Simulation summary

With MACE-MPA-0 (machine-learned potential), we obtain for SnHf5N8 (#166) (-3% biaxial strain in the (0001) plane) an E_strain of 26.24 meV atom⁻¹ and a mean in-plane stress σ_∥ (positive = tensile) of -10.93 GPa.
Calculations on CsBe2BO3F2 (#155) with DFT (PBE) yield a formation energy of -2.85 eV per atom.
With Stillinger-Weber (force field), we obtain for Cd6S3Se2Te (#156) (+0.75% biaxial strain in the (0001) plane) an E_strain of 1.087 meV atom⁻¹ and a mean in-plane stress σ_∥ (positive = tensile) of 0.836 GPa.
With vdW-DF, we obtain for AgCuAl2 (#8) (-0.8% uniaxial strain along [001]) an electronic DOS in a window of about ±0.2 eV centered on the Fermi energy of 0.331 states/eV per atom and an average Fermi velocity of 10.27 10⁵ m/s.
Experimentally, unstrained KTa0.5Nb0.5O3 (alloy) has a band gap of 3.6 eV. Calculations on K2TaNbO6 (#99) (+1% biaxial strain in the (001) plane) with GW (G₀W₀@PBE) yield a calculated band-gap energy of 2.53 eV.
Calculations on AuZr2 (#139) (on the lattice of CuZr2) with EAM (force field) (remark: doubtful: it relaxed to a cell whose proportions differ from the given one's by over 8%; without LO-TO splitting) yield a highest Γ-point phonon frequency of 236 cm⁻¹.
When CrB2 (hexagonal C32 (AlB2-type), P6/mmm) at ambient pressure is measured, the ordered moment is 0.5 μB (single crystal, for Cr, neutron scattering). With r2SCAN meta-GGA, we obtain for AlB2-type CrB2 (P6/mmm) (at 8 GPa) an electronic DOS in a window of about ±0.2 eV centered on the Fermi energy of 0.394 states/eV per atom, an average Fermi velocity of 3.407 10⁵ m/s, a spin polarisation near the Fermi level of 65.71 % and a largest local spin magnetic moment μ_spin of 2.093 Bohr magnetons.
Calculations on Ga2SeS (#187) (+2% uniaxial strain along [1-100]) with PBE+D3(BJ) yield an electron band mass of 0.15 m_0.
With PBE+D3(BJ), we obtain for trigonal tellurium (#152) (at 6 GPa) a lowest optical phonon frequency at Γ (imaginary shown as negative) of 80.62 cm⁻¹.
With DFT (PBEsol), we obtain for Li2H2OS (#6) (remark: doubtful) a harmonic average of the effective mass of holes over crystal directions of 0.737 m_0.
With DFT (PBEsol), we obtain for Tl2SnF6 (#164) a calculated band-gap energy of 3.86 eV.
With HSE06 hybrid DFT, we obtain for GeSnSSe (#160) a calculated minimum direct energy gap of 0.309 eV.
Calculations on Ag3In3Bi2 (#6) (at 3 GPa) with DFT-LDA yield an electronic DOS in a window of about ±0.2 eV centered on the Fermi energy of 0.385 states/eV per atom.
Calculations on Mo4SSe7 (Cm) (+0.8% biaxial strain in the (100) plane) with DFT-LDA yield a calculated minimum direct energy gap of 1.155 eV.
Calculations on VWSSe3 (P3m1) with rev-vdW-DF2 yield a formation energy of -0.59 eV per atom.
With PBE+U, we obtain for BaMn2Ge2O8 (P-1) a mean atomic volume of 15.9 Å³/atom.
Calculations on a sheet of PbSnGeTe4 with DFT (PBE) yield an electronic DOS in a window of about ±0.2 eV centered on the Fermi energy of 0.522 states/eV per atom.
Calculations on Al6N5P (#156) with PET-MAD-S 1.6 (machine-learned potential) yield a second-order elastic constant C44 of 88.77 GPa.
Calculations on Ga5PAs4 (#119) with GFN1-xTB (tight binding) yield a second-order elastic constant C44 of 37.23 GPa, a ν (Hill average) of 0.281, an empirically predicted hardness H_V of 4.526 GPa, a longitudinal wave velocity of the polycrystalline aggregate of 4.547 km s⁻¹, an isotropic aggregate V_S of 2.509 km s⁻¹ and an elastic Debye temperature θ_D of 289.8 K.
With MACE-MPA-0 (machine-learned potential), we obtain for paraelectric hexagonal YGaO3 a formation energy of -2.87 eV per atom.
With DFT (PBE), we obtain for InNaO (#123) an electronic DOS in a window of about ±0.4 eV centered on the Fermi energy of 0.238 states/eV per atom.
Calculations on ZrMoCo6 (#25) with DFT (PBEsol) yield an electronic DOS in a window of about ±0.2 eV centered on the Fermi energy of 1.185 states/eV per atom, a spin polarisation near the Fermi level of -35.35 % and a largest local spin magnetic moment μ_spin of 0.736 Bohr magnetons.
Calculations on BiTiO3 (#160) (at 2.5 GPa) with DFT (PBEsol) yield an a of 5.540 Å, a c-axis lattice parameter of 6.837 Å, a density of 8.357 g/cm³, a ⟨d_NN⟩ of 2.039 Å and a mean Ti-site bond distance (CN = 6) of 1.967 Å.
With SevenNet-0 (machine-learned potential), we obtain for Ga7PAs6 (#160) a formation energy of -0.36 eV per atom.
With rev-vdW-DF2, we obtain for L12 Pd3Sn (Pm-3m) (+1% uniaxial strain along [111], other dimensions held) an E_strain of 1.265 meV atom⁻¹ and a uniaxial stress (+ tensile, − compressive) of 2.535 GPa.
With DFT-LDA, we obtain for RbMn2AsSe (I-4m2) (remark: not the ground state) a magnetic moment per atom of 1.55 μ_B/atom.
Calculations on CdMgSSe (#25) with WC yield a calculated minimum direct energy gap of 1.497 eV.
Calculations on Zn3PBi (#25) with DFT (PBE) yield an electronic DOS in a window of about ±0.2 eV centered on the Fermi energy of 0.249 states/eV per atom.
With DFT-LDA, we obtain for CaMnSO2 (#123) (at 4 GPa) a magnetic moment per atom of 0.00 μ_B/atom.
Calculations on BAlN2 (#156) with DFT (PBEsol) yield a harmonic average of the effective mass of holes over crystal directions of 0.913 m_0.
Calculations on Sr4ScNbSe8 (#12) (at 6 GPa) with DFT (PBE) yield a calculated band-gap energy of 0.00 eV.
With r2SCAN meta-GGA, we obtain for InSc3O6 (#6) (at 2 GPa) an a of 5.947 Å, a b lattice parameter of 3.438 Å, a c-axis lattice parameter of 6.416 Å, a density of 4.602 g/cm³, a ⟨d_NN⟩ of 2.055 Å and a smallest first-neighbour distance of oxygen of 1.971 Å.